{"compound": "IInTe", "space_group": "No. 156", "method": "r2SCAN+rVV10, averaged at 300 K", "mean hole mass [mₑ]": 1.75}
{"compound": "KLa2O6Pa", "space_group": "No. 194", "system": "temperature: 300", "method": "r²SCAN", "lattice thermal conductivity in its best direction at 300 K by the Boltzmann equation in r2SCAN [W/(m K)]": 5.33, "lattice thermal conductivity in r2SCAN at 300 K in the worst direction [W/(m K)]": 1.59, "ratio of the lattice thermal conductivity in r2SCAN at 300 K in the best direction to that in the worst": 3.4, "mean lattice thermal conductivity with one isotope of each element at 300 K by the Boltzmann equation in r2SCAN [W/(m K)]": 4.10, "mean width of the phonons, as a share of their frequency, in r2SCAN at 300 K [%]": 2.7, "share of the lattice thermal conductivity that is tunnelling between modes at 300 K by the Boltzmann equation in r2SCAN [%]": 10}
{"compound": "B2Mo2Re", "space_group": "No. 127", "method": "r²SCAN", "magnetic moment [μB per atom]": 0.00}
{"compound": "GeSb4SiZn2", "space_group": "No. 82", "method": "HSE06", "calculated least direct gap [eV]": 0.94}
{"compound": "B4CInTi4", "space_group": "No. 160", "method": "r²SCAN", "density [g/cm³]": 5.45, "cohesive energy [eV/atom]": 6.27, "states at Fermi level [per eV per atom]": 0.249}
{"compound": "BeK2O10Si4", "space_group": "No. 14", "method": "r²SCAN", "density [g/cm³]": 2.56, "energy above competing phases [meV/atom]": -14, "cohesive energy [eV/atom]": 6.00}
{"compound": "cubic perovskite CsF3Yb", "method": "r2SCAN+rVV10", "volume [Å³ per atom]": 19.0}
{"compound": "AlGaN2", "space_group": "No. 156", "system": "temperature: 300", "method": "Boltzmann equation in PET-MAD (on a structure that the potential relaxed and DFT didn't)", "free path beyond which half of the heat is carried at 300 K by the Boltzmann equation in a learned potential [nm]": 202.8}
{"compound": "Bi3Sr4Te", "space_group": "No. 221", "method": "r²SCAN", "volume [Å³ per atom]": 39.5}
{"compound": "B2C2Sr", "space_group": "No. 127", "method": "r2SCAN+rVV10", "formation energy [eV per atom]": -0.38}
{"compound": "CdPo (cadmium polonide)", "space_group": "No. 136", "method": "r²SCAN", "calculated band gap [eV]": 0.06}
{"compound": "CsHgCl3", "space_group": "Pmm2", "method": "r2SCAN+rVV10", "volume [Å³ per atom]": 30.1, "measured": "CsHgCl3 (P21/c): volume = 31.11 Å³/atom (diffraction)"}
{"compound": "AuKTe", "space_group": "No. 51", "method": "BEEF-vdW", "volume [Å³ per atom]": 39.2, "measured": "AuKTe (P63/mmc): volume = 30.36 Å³/atom (diffraction)"}
{"compound": "Ca3OSn", "space_group": "No. 166", "method": "HSE06", "calculated least direct gap [eV]": 1.02, "density [g/cm³]": 3.68, "energy above competing phases [meV/atom]": 13}
{"compound": "SiP2S6", "space_group": "R3", "method": "PBE", "volume [Å³ per atom]": 24.5}
{"compound": "Co4Pa3Sn4Th", "space_group": "No. 189", "method": "r²SCAN", "largest atomic moment [μB]": 0.89, "magnetisation [T]": 0.01, "size of the spin polarisation at Fermi level [%]": 15, "lead of parallel spins over the best other order [meV per magnetic atom]": -9}